DFT results

At the PBEsol level, AlGeSb [No. 166] shows an elastic stiffness c33 of 111.9 GPa, an elastic stiffness c44 of 23.35 GPa, a ν<sub>VRH</sub> of 0.288, a Vickers hardness (empirical model) of 4.017 GPa, a longitudinal sound velocity v<sub>l</sub> (polycrystalline) of 4.474 km s⁻¹ and a transverse sound velocity v<sub>t</sub> of the polycrystalline aggregate of 2.441 km s⁻¹. According to HSE06+BSE, KLiB<sub>2</sub>O<sub>4</sub> [No. 82] has a lowest direct exciton binding energy of 0.825 eV and a BSE refractive index at 589 nm of 1.792. According to DD-RSH-CAM, fluorite ThO<sub>2</sub> (at a pressure of 9 GPa) has a calculated minimum direct band gap of 7.527 eV. In experiments on ThO2 (fluorite (cubic), Fm-3m) at ambient pressure, the band gap is 5.4 eV (single crystal, spectroscopic ellipsometry). At the PBEsol level, TiAuIn<sub>2</sub> [No. 123] shows an average DOS within approximately ±0.2 eV of the Fermi level of 0.538 states/eV per atom and a mean Fermi velocity ⟨v<sub>F</sub>⟩ of 4.382 10⁵ m/s.